First-principles data

Within PBE+U, K2Mn4O9 (No. 84) is found to have a maximum local spin moment of 3.010 μ_B. beta-Cu2HgI4 (No. 121) ((100) in-plane biaxial strain of +2.4%) was studied in LDA, where its cell volume per atom equals 29.5 A^3/atom. Experiment gives unstrained Cu2HgI4 (I-42m) a volume of 32.45 Å³/atom (diffraction). Within r2SCAN, TaSiCSn (No. 25) (fixed GeSiCSn cell) is found to have a calculated band gap of 0.00 eV. Within LDA, W2SeTe3 (No. 156) is found to have a min. optical phonon freq. at Γ (imag. as negative) of 28.48 cm^-1. SrPdGa3 (No. 63) was studied in MS2, where its near-Fermi-level density of states (DOS, window half-width ≈ 0.2 eV) equals 0.302 states/eV per atom. rutile SnO2 was studied in mBJ, where its orientationally averaged effective hole mass (harmonic average) equals 1.744 m_0. Within PBEsol, AlN (F-43m) (-2% biaxial strain in the (111) plane) is found to have a min. optical phonon freq. at Γ (imag. as negative) of 673.7 cm^-1. Within GFN1-xTB (tight binding), SnGe5Si10 (No. 1) (-2.4% uniaxial deformation along [010]) is found to have a strain energy of 4.633 meV/atom and a stress along the uniaxial loading direction (positive for tension) of -2.681 GPa. Within r2SCAN0, WO3 (No. 14) is found to have a calculated direct gap Eg,dir of 3.845 eV. Measurements on WO3 (monoclinic, P21/c) find a band gap of 2.8 eV. A nanosheet of WMoO6 was studied in revPBE (remark: doubtful), where its IP equals 8.09 eV. Within PBE, CdSnO3 (R32) is found to have an average electron effective mass of 0.15 m_0. CsCl-type CsI (Pm-3m) was studied in GW (G₀W₀@PBE), where its calculated band gap equals 5.51 eV. When CsI (Pm-3m) is measured, the band gap is 6.3 eV (B2 (CsCl-type)). lithium niobite (LiNbO2) ((0001) in-plane biaxial strain of -0.5%) was studied in HSE06@PBE, where its calculated band gap equals 2.42 eV. Hf3V3Al6C10 (No. 164) ((0001) in-plane biaxial strain of -1.5%) was studied in PBE, where its near-Fermi-level density of states (DOS, window half-width ≈ 0.4 eV) equals 0.228 states/eV per atom. Within PBE, SiGa (No. 194) (remark: doubtful: it includes the strain energy of another functional's geometry) is found to have a ΔE (vs. I-4m2 phase) of 73.14 meV/atom. Within r2SCAN, Zr4AlInN2 (P-6m2) (on the lattice of Ti4AlInN2) is found to have a near-Fermi-level density of states (DOS, window half-width ≈ 0.2 eV) of 0.321 states/eV per atom.